Calculated properties

| crystal | symmetry | case | theory | remark | result | lab value |
|---|---|---|---|---|---|---|
| In2B2NSb3 | P3m1 | - | PBEsol | - | D(E) averaged from about 0.2 eV below to about 0.2 eV above EF 0.197 states/eV per atom | - |
| CsLuCdBr6 | P312 | - | HSE06 | - | calculated min. direct gap 4.601 eV | - |
| AuCu3In2 | Amm2 | - | MACE-MPA-0 (machine-learned potential) | - | lowest ω_opt(Γ) (< 0 if imaginary) 45.21 1/cm | - |
| chalcopyrite ZnSnN2 | I-42d | - | LDA | - | lowest ω_opt(Γ) (< 0 if imaginary) 137.5 1/cm | - |
| Mg3Zn2O5 | I4/mmm | at 6 GPa | r2SCAN | - | Tr(κL)/3 at 300 K 19.20 W/mK; in-plane (⊥ c) lattice thermal conductivity at 300 K 21.91 W/mK; directionally averaged lattice thermal conductivity at 300 K without isotope scattering 19.81 W/mK | - |
| CaZrP2O8 | C2/m | - | r2SCAN | doubtful | hole effective mass mh* harmonically averaged over directions 3.557 m_e | - |
| RbNaZrF6 | P312 | - | HSE06+BSE | - | binding energy of the lowest Q = 0 exciton 4.098 eV; spectral position of the lowest-energy bright exciton 6.275 eV; refractive index at λ = 589 nm from the Bethe–Salpeter equation 1.467 | - |
| HfZr2Ir6Pt3 | C2/m | - | optB88-vdW | - | E_f -0.89 eV per atom | - |
| Sc2SbTe | P-6m2 | on the lattice of Sc2SbSe | PBEsol | - | resistivity ρ at 300 K 19.4 μΩ cm | - |
| W2GeC | P63/mmc | - | vdW-DF2 | without LO-TO splitting | ω_max(Γ) 541 1/cm | - |
| rocksalt LiBr | Fm-3m | - | PBEsol | - | Voigt–Reuss–Hill shear modulus 19.13 GPa; polycrystalline Young's modulus (Hill) 47.04 GPa; elastic constant C11 52.98 GPa; elastic constant C12 17.02 GPa; elastic constant C44 19.94 GPa; Poisson's ratio (Hill) 0.230 | shear modulus 14.7 GPa (rock salt, 300 K, Hill average of single-crystal elastic constants, ultrasonic pulse), Young's modulus 37.67 GPa (NaCl structure, polycrystal, 298 K, Voigt-Reuss-Hill average of single-crystal constants, from single-crystal elastic constants), C11 39.4 GPa (single crystal, 298 K), C12 18.8 GPa (rock salt, single crystal), C44 19.1 GPa (single crystal, 298 K), Poisson's ratio 0.259 (rock salt, 300 K, Hill average of single-crystal elastic constants, ultrasonic pulse) |
| Hf2SnGeO8 | I-4m2 | - | TASK | - | calculated energy band gap 4.85 eV | - |
| SrHOBr | P63mc | - | PET-OMAD-S (machine-learned potential) | - | lowest ω_opt(Γ) (< 0 if imaginary) 32.62 1/cm | - |
| β-Sn | I41/amd | [001] axis strained uniaxially by +0.5% | r²SCAN-L | - | average volume per atom 28.2 Å3/atom | unstrained Sn (I41/amd): volume 27.06 Å³/atom (298 K, diffraction) |
| SrLuPt2Ga2 | P-3m1 | - | SOGGA | - | average volume per atom 20.7 Å3/atom | - |
| ScNi4Pb | Cmmm | - | PBEsol | without LO-TO splitting | ω_max(Γ) 334 1/cm | - |